Computed values

| Formula | Symmetry | System | Theory | Remark | Average volume per atom [Å^3/atom] | experimental value |
|---|---|---|---|---|---|---|
| D0a Cu₃Al | - | ε_biax = -0.5% in the (010) plane | EAM (force field) | - | 12.4 | - |
| HgZn₂Sn₃P₆ | P-4m2 | - | GGA-PBE | - | 24.2 | - |
| Sr₂NbTiO₆ | I4/m | - | GGA-PBE | - | 12.9 | - |
| CdHgSe₂ | P3m1 | - | GGA-PBEsol | - | 28.6 | - |
| GeSiO₄ | P6₃ | ε_biax = -3% in the (0001) plane | CHGNet 0.3.0+D3(BJ) (machine-learned potential) | - | 15.6 | - |
| Pb₂ZrTiO₆ | Pmm2 | - | MACE-MPA-0 (machine-learned potential) | doubtful: it relaxed to a cell whose proportions differ from the given one's by over 8% | 14.7 | - |
| alpha-CsPbI₃ | Pm-3m | - | GGA-PBEsol | - | 49.1 | CsPbI3 (Pnma): volume 47.46 Å³/atom (295 K, diffraction) |
| TiMoN2 | P-3m1 | - | PET-OMAD-S (machine-learned potential) | - | 9.6 | - |
| Cr₃Pd₅Pb₂ | R-3m | - | GGA-PBE | - | 17.1 | - |
| Ga₂Al₃As₃Sb₂ | R3m | ε_biax = +3% in the (11-20) plane | GGA-PBEsol | - | 26.4 | - |
| MnBC | P-6m2 | - | MACE-MPA-0 (machine-learned potential) | - | 8.1 | - |
| Si3GeSn2 | Imm2 | - | GFN1-xTB (tight binding) | - | 25.6 | - |